DFT-r2SCAN predicts that YAlSi (Cmcm) has a volume of 19.6 Å³ per atom. When it is measured, the volume is 19.57 Å³/atom (diffraction). time-dependent r2SCAN predicts that LiSi11B6 (P-1, #2) has a main peak of electron energy loss by TDDFT of 17.3 eV.